compound	space group	theory	volume [Å³ per atom]	measured
CaMgBeN2	C2/m, no. 12	r²SCAN	12.5	-
Ga(NO2)(NO3)4	C2	r2SCAN+D4	12.4	volume 12.78 Å³/atom (173 K, diffraction)
SrSnBi2	P4/mmm, no. 123	r2SCAN+rVV10	30.6	-
Li2YZn2As2	R-3m, no. 166	r²SCAN	17.2	-